With r²SCAN, we obtain for monoclinic Ag2CdGeTe2Se2 [C2, no. 5] an atomic volume of 29 A^3/atom.
Calculations on tetragonal niobium ruthenium zinc germanide NbRu4Zn2Ge [P4/mmm, no. 123] with rSCAN yield an atomic volume of 14 A^3/atom.
Calculations on Sr3La4O9 [R32] with GGA-PBEsol yield an atomic volume of 18 A^3/atom.
Calculations on trigonal tantalum niobium nitride TaNbN [P-3m1, no. 164] with LAK yield an atomic volume of 14 A^3/atom.
With AM05, we obtain for hexagonal hafnium nickel arsenide HfNiAs [P63/mmc, no. 194] an atomic volume of 15 A^3/atom.
With HSE, we obtain for tetragonal CaTl2SiSe4 [I-42m, no. 121] an atomic volume of 29 A^3/atom.
Calculations on tetragonal cesium calcium arsenide CsCaAs [P4/nmm, no. 129] with WC yield an atomic volume of 36 A^3/atom.
Calculations on cubic rhodium nickel copper silicide RhNiCuSi [F-43m, no. 216] with AM05 yield an atomic volume of 12 A^3/atom.
With r2SCAN+D3(BJ), we obtain for ScAlTa2O8 [Imm2] an atomic volume of 11 A^3/atom.
With GGA-PBEsol, we obtain for orthorhombic tungstia (WO3) [Pbcm, no. 57] an atomic volume of 14 A^3/atom. Measurements on WO3 (P21/c) find a volume of 13.22 Å³/atom (diffraction).
Calculations on GaAlTeSSe [P1] with HISS yield an atomic volume of 26 A^3/atom.
Calculations on monoclinic hafnium(IV) oxide (HfO2) [C2/m, no. 12] with HSE yield an atomic volume of 14 A^3/atom. Experimentally, HfO2 (P21/c) has a volume of 11.53 Å³/atom (diffraction).
With MS2, we obtain for Na2LaBiS4 [P2/m] an atomic volume of 24 A^3/atom.
Calculations on monoclinic Cd2Si2PSb2As [C2, no. 5] with GGA-PBEsol yield an atomic volume of 26 A^3/atom.
With GGA-PBEsol, we obtain for tetragonal lanthanum orthovanadate (at 4.5 GPa) an atomic volume of 14 A^3/atom. Experiment gives LaVO4 (P21/c) at ambient pressure a volume of 13.91 Å³/atom (diffraction).
Calculations on monoclinic In2Sn2IBr5 [Cm, no. 8] with GGA-PBEsol yield an atomic volume of 35 A^3/atom.